- YPtCrO6 (space group P-31c): r2SCAN volume per atom 11.9 A^3/atom
- parawollastonite-type cadmium metasilicate: r2SCAN volume per atom 12.7 A^3/atom; vs observed: volume 12.62 Å³/atom (293 K, diffraction)
- MgMn4Sn6 intermetallic (space group I-42m): r2SCAN volume per atom 21.4 A^3/atom
- W2Ga5 intermetallic (space group P4/mbm): r2SCAN volume per atom 15.9 A^3/atom
- Ca2Pt5P2 (space group P4/mmm): r2SCAN volume per atom 16.6 A^3/atom
- C14H10N2 (space group P21/c): r2SCAN+rVV10 volume per atom 8.9 A^3/atom; vs observed: volume 9.51 Å³/atom (296 K, diffraction)
- TbRh4B4 (terbium rhodium boride) (space group P42/nmc): r2SCAN volume per atom 11.6 A^3/atom
- Cs2TiSe3 (cesium titanium selenide) (space group C2/m): r2SCAN+rVV10 volume per atom 37.9 A^3/atom